First-principles data

When Ca2AlNbO6 (Fm-3m) is calculated with vdW-DF-cx, the calculated band gap is 2.93 eV. When orthorhombic Nb2CSi (Imm2) is calculated with PBEsol+DMFT, the calculated band gap is 0.00 eV. We ran HSE06 on PdInSn (F-43m) and found that its calculated band gap is 0.00 eV. When monoclinic Cd3PI3 (Pm) is calculated with WC, the calculated band gap is 1.46 eV. We ran HSE12 on monoclinic InHgBi2P2 (Pm) and found that its calculated band gap is 0.00 eV. When orthorhombic Sr4OSe3 (Pmmm) is calculated with PBEsol, the calculated band gap is 1.66 eV. We ran SCAN on tetragonal Co2PtPdSi2 (P4mm) ([110] axis strained uniaxially by +0.75%) and found that its calculated band gap is 0.00 eV. When trigonal magnesium germanium nitride (MgGeN2) (P3m1) ([0001] axis strained uniaxially by -2%) is calculated with PBE0, the calculated band gap is 2.18 eV. Measurements on MgGeN2 (Pna21) find a band gap of 4.28 eV (film, optical transmittance). We ran HSE06 on tetragonal PdAg3 (I4/mmm) and found that its calculated band gap is 0.00 eV. When SrHOBr (P63mc) is calculated with HSE06, the calculated band gap is 5.71 eV. When tetragonal RuNiAgAl2 (I4mm) ((001) in-plane biaxial strain of +2.25%, no out-of-plane cell relaxation) is calculated with HSE06, the calculated band gap is 0.00 eV. When orthorhombic VPd (Pmma) ([100] axis strained uniaxially by -0.75%) is calculated with HSE06, the calculated band gap is 0.00 eV. When cubic BaSrAuP (F-43m) is calculated with HSE06, the calculated band gap is 0.98 eV. We ran HSE06 on orthorhombic MnRu2Bi (Immm) and found that its calculated band gap is 0.00 eV. We ran PBEsol0 on ZnBiI (Cmcm) (remark: doubtful) and found that its calculated band gap is 1.09 eV. When BaCN2 (R-3m) (-1% biaxial strain in the (0001) plane) is calculated with HSE06, the calculated band gap is 4.12 eV. When hexagonal Ca2PtAuP2 (P-6m2) ((001) in-plane biaxial strain of +4.5%, no out-of-plane cell relaxation) is calculated with HSE06, the calculated band gap is 0.00 eV. We ran DSH on tetragonal ordered RbNa0.5Li0.5Te (P-4m2) (cell parameters taken from Cs2NaLiTe2) and found that its calculated band gap is 3.56 eV. When orthorhombic indium(I) selenide (In2Se) (Cmcm) is calculated with HSE06, the calculated band gap is 0.00 eV. When orthorhombic Fr4AgBr3 (Cmmm) is calculated with LDA (VWN), the calculated band gap is 1.81 eV. When Hf2V2C3 (I4/mmm) is calculated with AM05, the calculated band gap is 0.00 eV. When tetragonal SrPbSe2 (P4/mmm) is calculated with HSE06, the calculated band gap is 1.32 eV. We ran DD-PBE0 on rhombohedral K3Cu3P2 (R-3m) (external pressure of 4 GPa) and found that its calculated band gap is 2.00 eV. We ran PBE0 on tetragonal ordered Mg0.5Zn0.5Se0.25Te0.75 (P-4m2) (cell parameters taken from Cd2Zn2SeTe3) and found that its calculated band gap is 3.07 eV. When monoclinic In2AlPSb2 (Cm) is calculated with HSE06, the calculated band gap is 0.94 eV. When Mg5S4Te (I-4m2) (+2.25% biaxial strain in the (001) plane, other dimensions held) is calculated with HSE06, the calculated band gap is 2.51 eV. We ran mBJ on rhombohedral CsInC2S6 (R-3) and found that its calculated band gap is 1.68 eV. When K2HgTe (Fm-3m) is calculated with HSE06, the calculated band gap is 2.36 eV. When KTaO3 (Pm-3m) is calculated with r2SCAN0, the calculated band gap is 4.58 eV. As measured, KTaO3 (Pm-3m) has a band gap of 3.6 eV (n-type). When wurtzite silicon carbide (strained +4.5% in shear between [1-100] and [11-20]) is calculated with DD-r2SCANH, the calculated band gap is 3.32 eV. In the lab, unstrained SiC (2H, P63mc) shows a band gap of 3.2 eV. We ran TM on AuNiSn4 (P4/mmm) and found that its calculated band gap is 0.00 eV. We ran r2SCAN0 on magnesium metagermanate ilmenite ([0001] axis strained uniaxially by -1%) and found that its calculated band gap is 7.20 eV. In experiments on unstrained MgGeO3 (Pbca), the optical gap is 5.68 eV (polycrystal, 295 K, diffuse reflectance).